compound	space group	case	theory	remark	result	expt.
HF/trifluoroacetic acid at 260 °C and 3000 Pa	-	-	B3LYP-D3(BJ)	the pressure is the additive's, beside 1,000 Pa of HF	additive-assisted transition-state energy on nitride -0.45 eV; TS energy of the additive-assisted pathway on oxide 0.26 eV	-
⅔ CN + ⅓ As on the Si face of 3C-SiC(111) at −2% strain	-	-	VASP (PBE)	-	grafting energy 0.585 eV per site; ionization potential (IP) 9.43 eV; electron affinity (EA) 8.22 eV	-
WMoO6	R3	-	r2SCAN+U	-	net spin moment 0.0 μB/atom	-
Na2MgF4	I4/mmm	-	r2SCAN	-	incompressibility 61 GPa	-
GaN: GaN with 4 H added, structure 74d8e1	-	-	our DFT code (PBEsol)	-	energy referenced to the starting point -4.01 eV	-
orthorhombic NaInSnO4	No. 62	-	r2SCAN+rVV10	-	theoretical band gap 1.9 eV	-
orthorhombic NbMo2Re	No. 71	(001) surface	r2SCAN+rVV10	-	surface energy σ 3.2 J/m²	-
Si:Ga ([Ga] = 10^20.4 cm⁻³) grown at 900 °C	-	-	our DFT code (r2SCAN)	-	log10 of the free hole concentration p in cm⁻³ 20.40; acceptor ionization energy E_A 0.0398 eV; supersaturation expressed as a chemical potential difference 0.158 eV	-
Mo5B2Sb	I4/mcm	-	r2SCAN+rVV10	-	volume per atom 14 Å^3/atom	-
Ba2ZnGe2O7	P-421m	-	a hybrid's calculation of manganese's light (HSE06 ΔSCF on r2SCAN+U's structure, scaled to measurement)	-	photon energy of Mn(II) emission 2.30 eV	-
Al12Ga24N36:C	-	-	HSE06 with charge correction, and PBE+U band edges corrected to HSE06	-	energy level above the valence-band maximum (VBM) 1.215 eV	-
orthorhombic CuBS2	No. 33	-	HSE06	-	theoretical minimum direct band gap 3.50 eV	CuBS2 (I-42d): band gap = 3.61 eV (powder, UV-Vis diffuse reflectance)
Si: the Si(001) surface with 4 O added, structure f13b80	-	-	our DFT code (PBEsol)	-	energy referenced to the starting point -1.81 eV	-
hcp Pb	P63/mmc	-	r2SCAN	-	volume per atom 31 Å^3/atom	volume = 29.31 Å³/atom (diffraction)
3-fold coordinated V_O with a neighboring Sc atom in HfO2 for Δμ(O) = −2.6 eV	-	-	our DFT code (r2SCAN, Freysoldt)	Fermi level 2 eV below the conduction edge	formation energy (E_form) 2.32 eV	-
10^18.8 cm⁻³ K-doped SnS from growth at 600 °C and anion share 0.7	-	-	our DFT code (r2SCAN)	-	log10 of the free hole concentration p in cm⁻³ 20.09; acceptor ionization energy E_A 0.00141 eV; log₁₀ of the solubility C_sol in cm⁻³ 19.90; supersaturation expressed as a chemical potential difference -0.212 eV	-